compound	space group	system	method	remark	result	lab value
KGeAsF2	P-6m2	at 1.5 GPa	PBE	-	calculated VBM–CBM gap 0.0 eV	-
trigonal AlBSb2	P-3m1, #164	-	PBE+D3(BJ)	-	mass density 5.343 g/cm³; mean nearest-neighbor separation 2.287 Å; lattice constant a 3.676 Å; cell parameter along the c axis 14.94 Å; average Sb-site bond length (3 nearest neighbors) 2.485 Å	-
Fe2CoPt	Immm	-	r2SCAN+rVV10	-	average DOS within approximately ±0.2 eV of the Fermi level 0.598 states/eV per atom; average vF 4.191 10⁵ m/s; DOS spin polarization near EF -60.29 %; largest single-site spin moment (m_max) 3.036 μ_B	-
orthorhombic ordered Ge0.25Si0.75O2	Pmmm, #47	+2.4% equibiaxial strain in (001)	PET-OMAD-S+D3(BJ) (machine-learned potential)	-	total energy per atom referenced to zero strain 21.83 meV atom⁻¹; mean in-plane stress σ∥ (positive = tensile) 17.23 GPa	-
cubic zirconium(III) nitride	-	+1.5% strain along the [001] axis, no transverse cell relaxation	MACE-MPA-0 (machine-learned potential)	-	total energy per atom referenced to zero strain 3.864 meV atom⁻¹; stress along the uniaxial loading direction (positive for tension) 6.511 GPa	-
monoclinic NbV3O8	C2/m, #12	-	LDA	-	average DOS within approximately ±0.4 eV of the Fermi level 0.583 states/eV per atom; DOS spin polarization near EF 66.21 %; largest single-site spin moment (m_max) 0.981 μ_B	-
monoclinic Ca2VN3	C2/c, #15	+1.5% equibiaxial strain in (001)	PET-OMAD-S (machine-learned potential)	-	total energy per atom referenced to zero strain 3.558 meV atom⁻¹; mean in-plane stress σ∥ (positive = tensile) 2.682 GPa	-
Sr3BVO7	P63mc	-	PBE+U	-	lattice constant a 5.417 Å; cell parameter along the c axis 14.53 Å	-
trigonal WMoS2Se2	P3m1, #156	under uniaxial strain of -2% in the [11-20] direction	PBE+D3(BJ)	-	strain averaged over the two transverse directions 0.334 %	-
monoclinic TaWS4	Cm, #8	-	PBE+D3(BJ)	-	mean atomic volume 18 Å^3/atom	-
beta-trisilicon tetranitride	-	-0.8% equibiaxial strain in (10-10)	RPBE	-	total energy per atom referenced to zero strain 1.958 meV atom⁻¹; mean in-plane stress σ∥ (positive = tensile) -3.688 GPa	-
NiZrO3	R3c	-	PBEsol	doubtful	mh* (harmonic average over directions) 6.014 m0	-
NaIn	Fd-3m	-	PBE	doubtful	energy relative to the C2/m phase -70.49 meV atom⁻¹	-
FeCo2PtNi4	P-4m2	-	EAM (force field)	without LO-TO splitting	highest optical phonon frequency at Γ 307 cm⁻¹	-
GeMoCSn	Pmm2	-	PBEsol	-	average DOS within approximately ±0.2 eV of the Fermi level 0.503 states/eV per atom; average vF 4.732 10⁵ m/s	-
CuMnAs	Pmm2	-	r2SCAN	-	total magnetic moment per atom 1.1 μB/atom	-
hexagonal MnPtGa	P63/mmc, #194	under uniaxial strain of -1% in the [1-100] direction	PBEsol	-	mean atomic volume 14 Å^3/atom	unstrained MnPtGa (P63/mmc): volume = 15.08 Å³/atom (diffraction)
tetragonal Ba2Sn2O5Te	I422, #97	at 2 GPa	MACE-MPA-0 (machine-learned potential)	-	mean atomic volume 18 Å^3/atom	-
tetragonal ordered PtGe0.5Si0.5	P4/mmm, #123	at 8 GPa	PBE	-	mass density 13.64 g/cm³; mean nearest-neighbor separation 2.629 Å; average Pt-site bond length (12 nearest neighbors) 2.788 Å	-
cubic elemental iron	Fm-3m, #225	+3% equibiaxial strain in (110)	MACE-MPA-0 (machine-learned potential)	-	mean atomic volume 11 Å^3/atom	unstrained Fe (Fm-3m): volume = 11.58 Å³/atom (diffraction)
trigonal CuGe2SnO5	P3m1, #156	-	LDA+U	-	average DOS within approximately ±0.2 eV of the Fermi level 0.198 states/eV per atom	-
GeSiO4	Cmmm	+3% uniaxial strain along [010]	rigid-ion Morse (force field)	-	mean atomic volume 9 Å^3/atom	-
MgZn2S2Se	Imm2	-	PBEsol	-	mean atomic volume 21 Å^3/atom	-
ZnPb3O4	P4mm	+0.5% uniaxial strain along [100]	PBE+D3(BJ)	-	cell parameter along the c axis 9.096 Å; mass density 8.488 g/cm³; mean nearest-neighbor separation 2.224 Å; shortest bond length from O to its first coordination sphere 2.034 Å; longest O–neighbour distance in the first coordination sphere 2.357 Å; strain averaged over the two transverse directions -0.256 %	-